Computed values

SnSi$_{2}$Ge$_{3}$ (P3m1, No. 156), -1.6% biaxial strain in the (11-20) plane
functional: DFT-PBE
mean atomic volume: 24.0 Å3/atom

GaBi (P4/nmm)
functional: PBE+D3(BJ)
maximum zone-centre phonon frequency ω$_{max}$ of the modelled cell: 153.2 cm^-1

Na$_{4}$CuPdF$_{8}$ (sodium copper palladium fluoride) (P$\bar{1}$, No. 2), -1.6% biaxial strain in the (100) plane
functional: MACE-MPA-0 (machine-learned potential)
energy difference ΔE with respect to the unstrained lattice: 1.223 meV per atom
average of the two in-plane principal stresses (tension taken as positive): -0.887 GPa

Ba$_{2}$ZrTiO$_{6}$ (barium zirconium titanium oxide) (Fm$\bar{3}$m, No. 225)
functional: DFT-PBEsol
relative total energy (Pmm2 phase taken as zero): -10.39 meV per atom

intermetallic Li$_{4}$Au$_{2}$SnPb (R3m, No. 160)
functional: PBEsol+D3(BJ)
remark: doubtful: it includes the strain energy of another functional's geometry
ΔE$_{f}$: -0.51 eV atom⁻¹

MgB$_{2}$HfO$_{6}$ (R$\bar{3}$, No. 148)
functional: HSE03
calculated minimum direct band gap: 6.688 eV

Al$_{4}$Zr$_{3}$C$_{6}$ (aluminum zirconium carbide) (R$\bar{3}$m, No. 166)
functional: PBE+rVV10L
remark: doubtful: it includes the strain energy of another functional's geometry
ΔE$_{f}$: -0.51 eV atom⁻¹

intermetallic W$_{2}$Mo (P$\bar{3}$m1, No. 164)
functional: PET-MAD-S 1.6 (machine-learned potential)
mean atomic volume: 15.9 Å3/atom

CaIn$_{2}$P$_{2}$ (calcium indium phosphide) (P6$_{3}$/mmc, No. 194), on the lattice of SrIn2P2
functional: HSE06@PBE
calculated minimum direct band gap: 0.987 eV

WMoTe$_{4}$ (tungsten molybdenum telluride) (Cm, No. 8), +1% biaxial strain in the (100) plane
functional: rev-vdW-DF2
a-axis lattice constant: 14.17 Å
lattice parameter b: 3.592 Å
cell parameter along the c axis: 6.222 Å
density: 8.379 g cm⁻³
average nearest-neighbour interatomic distance: 2.746 Å
d$_{min}$(W–first shell): 2.745 Å

Fe$_{5}$B$_{2}$Ge (I4/mcm, No. 140), on the lattice of Fe5B2Si
functional: DFT-PBE
average nearest-neighbour interatomic distance: 2.103 Å
mean bond length between the Ge site and its 10 nearest neighbours: 2.427 Å

SrMn2As2 (P-3m1), no spin
functional: DFT-HSE06
calculated electronic band gap: 0.00 eV

FeSb$_{2}$ (iron antimonide) (Pnnm, No. 58)
functional: PET-OMat-S (machine-learned potential)
remark: without LO-TO splitting
maximum zone-center phonon frequency (no LO-TO splitting): 270 cm^-1
measured: highest zone-centre phonon 276.9 cm⁻¹ (orthorhombic Pnnm, single crystal, 5 K, infrared reflectance)

TiSi (titanium silicide) (Cmmm, No. 65), -3% biaxial strain in the (001) plane
functional: DFT-PBE
mean atomic volume: 14.1 Å3/atom

AlCoPtNi (Pmmm), +2% uniaxial strain along [001], other dimensions held
functional: EAM (force field)
energy difference ΔE with respect to the unstrained lattice: 2.945 meV per atom
uniaxial stress σ (positive in tension): 3.618 GPa

Mn$_{2}$CoGaN (manganese cobalt gallium nitride) (P4/mmm, No. 123), +6.75% shear strain between [100] and [001]
functional: DFT-PBE
net magnetic moment μ: 0.60 μB/atom

GeTa$_{4}$C$_{4}$Sn (P3m1, No. 156)
functional: DFT-r2SCAN
density of electronic states g(E) within roughly 0.2 eV on either side of the Fermi level: 0.261 states/eV per atom

Zn$_{2}$MgWO$_{6}$ (zinc magnesium tungsten oxide) (I4/m, No. 87)
functional: DFT-PBE
ΔE$_{f}$: -1.74 eV atom⁻¹

Li$_{2}$MnF$_{6}$ (lithium manganese fluoride) (P$\bar{3}$m1, No. 164), +2% biaxial strain in the (0001) plane
functional: DFT-PBE
net magnetic moment μ: 0.33 μB/atom

InAlPSb (P-4m2)
functional: DFT-PBEsol
lowest q = 0 optical phonon frequency ν$_{opt}$ (minus sign if imaginary): 46.34 cm^-1

Cu (Fm$\bar{3}$m, No. 225)
functional: DFT-PBEsol
elastic modulus C$_{44}$: 96.27 GPa
ν$_{H}$: 0.339
polycrystalline longitudinal sound velocity: 5.189 km/s
shear sound speed (polycrystalline): 2.564 km/s
Debye characteristic temperature from elastic data: 382.2 K
measured: C44 75.4 GPa (at room temperature, by averaging published measurements, on single crystals), Poisson's ratio 0.35 (annealed), longitudinal speed of sound 5010 m/s (298 K, rolled), transverse speed of sound 2.325 km/s (polycrystal, 295 K), Debye temperature 343 K (fcc)

Mg$_{3}$ZnO$_{4}$ (magnesium zinc oxide) (Cmmm, No. 65)
functional: DFT (LDA)
K$_{0}$: 172 GPa

intermetallic BaZrPt$_{4}$ (F$\bar{4}$3m, No. 216)
functional: DFT-PBE
remark: doubtful: it includes the strain energy of another functional's geometry
ΔE$_{f}$: -0.52 eV atom⁻¹

β-TiBr$_{3}$, +1.2% biaxial strain in the (0001) plane
functional: PBE+D3(BJ)
mean atomic volume: 28.0 Å3/atom
measured: unstrained TiBr3 (R-3): volume 28.21 Å³/atom (diffraction)